Task: estimate the PBEsol result for Ge2Si [C2/m].
Answer: isotropic shear modulus μ (Hill approximation) 53.62 GPa, Hill-averaged Young's modulus 130.7 GPa, isotropic Poisson ratio (VRH) 0.219, empirically predicted hardness H<sub>V</sub> 8.096 GPa and longitudinal wave speed c<sub>L</sub> in a polycrystal 5.835 km s⁻¹

Q: What does PBEsol give for HfNbTi<sub>2</sub>O<sub>8</sub> [P422, #89] (biaxially strained by -0.8% in the (100) plane) (remark: doubtful: the cells may differ in a second way, such as a distortion that only some of them made, so their differences needn't come from the stated change)?
A: The crystal density is 6.838 g cm⁻³, the nearest-neighbor distance averaged over all atoms is 1.915 Å, the min. Nb–1NN distance is 2.070 Å, the first-shell Nb bond distance (max.) is 2.204 Å and the ε<sub>zz</sub> (z normal to the (100) plane) is 0.946 %.

Task: estimate the PET-OMAD-S (machine-learned potential) result for TiSiC<sub>2</sub> [R3m, #160].
Answer: lowest zone-center optical phonon frequency (negative if imaginary) 159.0 1/cm

Task: estimate the PBEsol result for In6Sb5N [P31m] (-3.6% biaxial strain in the (0001) plane, other dimensions held).
Answer: N(E) within ~0.4 eV of E<sub>F</sub> 0.121 states/eV per atom, energy difference ΔE with respect to the unstrained lattice 32.63 meV atom⁻¹ and mean in-plane stress σ<sub>∥</sub> (positive = tensile) -5.087 GPa

Q: What does r2SCAN give for KTaO3 [Pnma]?
A: The cell volume per atom is 15.2 Å^3/atom.
Experimentally, KTaO3 (Pm-3m) has a volume of 12.69 Å³/atom (298 K, diffraction).

Task: estimate the PBE result for a sheet of VCl3.
Answer: a-axis lattice constant 6.219 Å, nearest-neighbor distance averaged over all atoms 2.383 Å, vertical distance between the top and bottom atoms 2.721 Å, min. Cl–1NN distance 2.383 Å and first-shell Cl bond distance (max.) 2.383 Å

Q: What does PBE+U give for Ba3MnNiO6 [C2/c]?
A: The formation energy is -2.35 eV per atom.

Task: estimate the LDA result for Fe<sub>3</sub>Co<sub>3</sub>Si<sub>2</sub> [R3m, #160] (biaxially strained by -1% in the (0001) plane).
Answer: cell volume per atom 10.2 Å^3/atom

Task: estimate the r2SCAN result for cubic double perovskite Sr<sub>2</sub>CrMoO<sub>6</sub>.
Answer: formation energy -2.78 eV per atom

Task: estimate the PBE result for SnSiO4 [Cmmm] (on the lattice of SnGeO4).
Answer: nearest-neighbor distance averaged over all atoms 1.917 Å and average Si-site bond length (6 nearest neighbors) 1.904 Å

Q: What does r2SCAN give for V<sub>2</sub>Mo<sub>2</sub>Ge<sub>3</sub>Si<sub>5</sub> [Amm2, #38]?
A: The N(E) within ~0.4 eV of E<sub>F</sub> is 0.340 states/eV per atom.

Task: estimate the PBE result for SiZrO<sub>4</sub> [I-4m2, #119].
Answer: lowest zone-center optical phonon frequency (negative if imaginary) 103.7 1/cm and orientationally averaged electronic relative permittivity ε<sub>r</sub>,∞ 4.103
Experimentally, SiZrO4 (zircon, I41/amd) has an electronic permittivity of 3.84 (above 10^12 Hz).